Computed values

Y2Ir3Si5 (space group Ibam, orthorhombic); PBEsol; average volume per atom 16.3 Å3/atom
BaFe2O4 (barium monoferrite) (space group R3, rhombohedral); r2SCAN+U; average volume per atom 17.7 Å3/atom; vs expt.: BaFe2O4 (Cmc21): volume = 15.40 Å³/atom (diffraction)
LaIrGe (space group P213, cubic); r2SCAN; average volume per atom 23.0 Å3/atom
Si2(CN2)N2 (space group Aea2); PBE; average volume per atom 13.6 Å3/atom
Bi2CuO4Br (space group C2/m); r2SCAN+rVV10; average volume per atom 16.4 Å3/atom
Ag2BaS2 (space group P-3m1, trigonal); PBE; average volume per atom 24.4 Å3/atom; vs expt.: volume = 23.97 Å³/atom (diffraction)
FeO(OH) (iron(III) oxide-hydroxide) (space group Cm, monoclinic); r2SCAN+U; average volume per atom 11.1 Å3/atom; vs expt.: FeO(OH) (Cmc21): volume = 9.31 Å³/atom (diffraction)
LiMnF4 (space group P-1, triclinic); r2SCAN+U; average volume per atom 16.3 Å3/atom
ZnF2 (zinc difluoride) (space group P-3m1, trigonal); PBE; average volume per atom 15.1 Å3/atom; vs expt.: ZnF2 (P42/mnm): volume = 11.55 Å³/atom (diffraction)
CsKV2Cl6 (space group P63/mmc); r2SCAN+rVV10; average volume per atom 24.9 Å3/atom
CaCu2O4 (space group I41/a, tetragonal); PBE; average volume per atom 11.4 Å3/atom
LaBi2O4Cl (space group P4/mmm, tetragonal); r2SCAN; average volume per atom 17.9 Å3/atom